{"formula": "cadmium(II) sulfide (CdS)", "sg": "P63mc, No. 186", "xc": "PET-OMat-S (machine-learned potential)", "volume [Å³/atom]": 26.2, "lab value": "CdS (F-43m): volume 24.81 Å³/atom (diffraction)"}